DFT results

With PBEsol, we obtain for cubic Al2CuIr in Fm-3m a density of states within about 0.2 eV of the Fermi level of 0.362 states/eV per atom, a mean Fermi velocity of 8.153 10⁵ m/s, a shear modulus (Hill average) of 50.82 GPa, a Young's modulus (Hill average) of 139.7 GPa, an elastic constant C11 of 204.1 GPa and an elastic constant C12 of 175.6 GPa.
When unstrained LiO (P63/mmc) is measured, the optical gap is 3.0 eV (powder, 295 K, UV/Vis diffuse reflectance). Calculations on hexagonal lithium peroxide in P63/mmc (+1.6% biaxial strain in the (0001) plane, other dimensions held) with PBEsol yield a theoretical band gap of 2.15 eV.
Calculations on TiPtPd2 in P4/mmm (on the lattice of HfPtPd2) with r²SCAN (remark: without LO-TO splitting) yield a top optical phonon of 182 cm-1.
Calculations on hexagonal AlSiZn3 in P63mc with PBEsol yield a bulk modulus of 85 GPa.
Calculations on rhombohedral C2NbW2 in R-3m with PBEsol yield an energy of formation of -0.28 eV/atom.
With WC, we obtain for trigonal LiAlTe2 (lithium aluminum telluride) in P3m1 a highest zone-centre vibration of the computed cell of 367.4 cm⁻¹.
With PET-OMat-S (machine-learned potential), we obtain for tetragonal CdScSe2 in P4/mmm a shear modulus (Hill average) of 20.94 GPa, a Young's modulus (Hill average) of 56.33 GPa, an elastic constant C11 of 105.1 GPa, an elastic constant C12 of 56.25 GPa, an elastic constant C13 of 34.77 GPa and an elastic constant C33 of 90.44 GPa.
In experiments on unstrained Mg3N2 (Ia-3), the band gap is 2.8 eV. With PBEsol, we obtain for rhombohedral Mg3N2 (magnesium nitride) in R-3c (-1% uniaxial strain along [0001]) a theoretical smallest direct gap of 1.245 eV.
Calculations on Mg4SSe3 in Pmmm with SevenNet-0 (machine-learned potential) yield a volume of 20.2 Å³/atom.
Calculations on tetragonal Au3CaSc2 in P4/mmm with WC yield a volume of 20.2 Å³/atom.
With PBEsol, we obtain for trigonal BaCdO2 in P3121 a bulk modulus of 76 GPa.
Calculations on monoclinic KLaO4RbY in P2/m with PBEsol yield a static permittivity of 17.4.
With HSE06, we obtain for orthorhombic N4Nb2TiZr in Pmm2 a density of states within about 0.2 eV of the Fermi level of 0.241 states/eV per atom.
With LDA, we obtain for trigonal Bi2Sb2TiZr3 in P3m1 an energy of formation of -0.53 eV/atom.
With r²SCAN, we obtain for monoclinic Al3As2InN2 in Cm a volume of 17.3 Å³/atom.
Experimentally, unstrained ScVO4 (I41/amd) has a volume of 11.72 Å³/atom (diffraction). With WC, we obtain for scheelite scandium vanadate (+1.5% biaxial strain in the (001) plane) a volume of 10.5 Å³/atom.